| crystal | space group | experiment | theory | formation energy [eV per atom] |
|---|---|---|---|---|
| potassium trichlorocadmate | No. 62 | formation enthalpy -844.7 kJ/mol (298 K, quoted from Glushko's handbook) | DFT (PBE) | -1.50 |
| rubidium beryllium phosphate | No. 33 | - | r2SCAN meta-GGA | -2.70 |
| MnNiAs | No. 186 | - | r2SCAN meta-GGA | -0.35 |
| Hf2SnO6 | P21/c | - | r2SCANh | -3.13 |
| KZn3InO5 | No. 160 | - | r2SCAN meta-GGA | -1.70 |
| NbNi3B4 | No. 176 | - | DFT (PBE) | -0.39 |
| tin(IV) dichloride difluoride | No. 64 | - | r2SCAN+rVV10 | -1.96 |
| Li2PtH2 | Immm | - | r2SCAN meta-GGA | -0.55 |
| Cs3VSe4 | No. 217 | - | DFT (PBE) | -1.07 |
| HoAgSe2 | No. 109 | - | r2SCAN meta-GGA | -1.39 |
| Mn3RhC | No. 221 | - | r2SCAN meta-GGA | -0.17 |
| NaB3O5 | Cc | NaB3O5 (monoclinic, P21/c): formation enthalpy -2299.1 kJ/mol (298 K) | DFT (PBE) | -2.36 |
| Li2B2S5 | No. 42 | - | r2SCAN meta-GGA | -0.82 |
| CsThCl5 | No. 62 | - | r2SCAN+rVV10 | -2.53 |
| RbMgAs | No. 194 | - | r2SCAN+rVV10 | -0.69 |
| Ba3V2S8 | No. 166 | - | DFT (PBE) | -1.21 |